Computed values

DFT-HSE06 predicts that Ba2FeWO6 (Fm-3m, No. 225) has an atomic volume of 13.5 Å³ per atom. Experimentally, it has a volume of 13.46 Å³/atom (diffraction).
DFT-r2SCAN gives NaBF4 (I-4, No. 82) an atomic volume of 21.8 Å³ per atom. In experiments on NaBF4 (Cmcm), the volume is 12.11 Å³/atom (diffraction).
DFT-r2SCAN predicts that CuVS2 (P31m, No. 157) has an atomic volume of 16.3 Å³ per atom.
DFT-HSE06 gives Mg2HfTiN4 (R-3m, No. 166) an atomic volume of 10.5 Å³ per atom.
DFT-r2SCAN predicts that ThIr2BeSi (P4/nmm, No. 129) has an atomic volume of 16.4 Å³ per atom.
DFT-r2SCAN predicts that SrIn3 (P63/mmc, No. 194) has an atomic volume of 28.9 Å³ per atom.
DFT-r2SCAN gives ZnNi3Fe2O8 (R-3m) an atomic volume of 10.0 Å³ per atom.
r2SCANh gives NaBaPdH3 (P63/mmc) an atomic volume of 16.0 Å³ per atom.
r2SCAN+U gives CsTi2F6 (C2/c, No. 15) an atomic volume of 16.8 Å³ per atom.
DFT-r2SCAN gives La2OSe2 (P-3m1, No. 164) an atomic volume of 28.2 Å³ per atom.
r2SCAN+U gives Ba2LuWO6 (I4/mmm) an atomic volume of 14.6 Å³ per atom.
r2SCAN+rVV10 gives CdZnCl4 (P2/c) an atomic volume of 22.9 Å³ per atom.
r2SCAN+rVV10 gives NiCN2 (Pnnm) an atomic volume of 9.4 Å³ per atom. Measurements on NiCN2 (P63/mmc) find a volume of 9.98 Å³/atom (293 K, diffraction).
DFT-r2SCAN gives NaNO3 (Fdd2, No. 43) an atomic volume of 12.4 Å³ per atom. As measured, NaNO3 (R-3c) has a volume of 12.48 Å³/atom (293 K, diffraction).
DFT-r2SCAN predicts that Ba2Zr2Fe2As4O (I4/mmm, No. 139) has an atomic volume of 22.6 Å³ per atom.
DFT-r2SCAN gives Ba2ZnN2 (I4/mmm, No. 139) an atomic volume of 22.5 Å³ per atom. In experiments on it, the volume is 22.51 Å³/atom (diffraction).
DFT-r2SCAN gives NaCoSnO4 (P-6, No. 174) an atomic volume of 10.5 Å³ per atom.
DFT-PBE predicts that VBO3 (P-1, No. 2) has an atomic volume of 8.1 Å³ per atom. Experimentally, VBO3 (R-3c) has a volume of 8.64 Å³/atom (diffraction).
DFT-PBE gives CeIr3B2 (P6/mmm, No. 191) an atomic volume of 13.8 Å³ per atom. Experimentally, CeIr3B2 (P6/mmm) has a volume of 13.48 Å³/atom (diffraction).
DFT-r2SCAN predicts that Tl2HfS3 (P21/m, No. 11) has an atomic volume of 25.9 Å³ per atom.
DFT-PBE gives SrRu2Si2 (I4/mmm, No. 139) (treated as non-magnetic) an atomic volume of 18.5 Å³ per atom.
r2SCAN+U predicts that Ni5O6 (C2/m, No. 12) has an atomic volume of 10.2 Å³ per atom.
r2SCAN+rVV10 predicts that PON (Ima2) has an atomic volume of 14.9 Å³ per atom.
DFT-r2SCAN gives SrZn(CO3)2 (I-42d) an atomic volume of 12.4 Å³ per atom.
r2SCAN+U predicts that K2Co(SeO3)2 (R-3m, No. 166) has an atomic volume of 14.8 Å³ per atom.
DFT-r2SCAN predicts that Na2BeSiO4 (I-4, No. 82) has an atomic volume of 10.5 Å³ per atom. In experiments on Na2BeSiO4 (Pca21), the volume is 10.51 Å³/atom (diffraction).
DFT-PBE predicts that KBeAs (P63/mmc) has an atomic volume of 23.1 Å³ per atom.
DFT-r2SCAN gives Mn2VS3 (P63/mcm, No. 193) an atomic volume of 16.7 Å³ per atom.
r2SCAN+rVV10 gives BaPbTe2 (R-3m) an atomic volume of 38.8 Å³ per atom.
DFT-r2SCAN gives ScRu2Pd2Al3 (R3m) an atomic volume of 14.3 Å³ per atom.
DFT-r2SCAN predicts that CsClO4 (F-43m) has an atomic volume of 23.9 Å³ per atom. In the lab, CsClO4 (F-43m) shows a volume of 21.01 Å³/atom (diffraction).
r2SCAN+rVV10 gives La2CuO4 (Cmce) an atomic volume of 13.4 Å³ per atom. When it is measured, the volume is 13.58 Å³/atom (diffraction).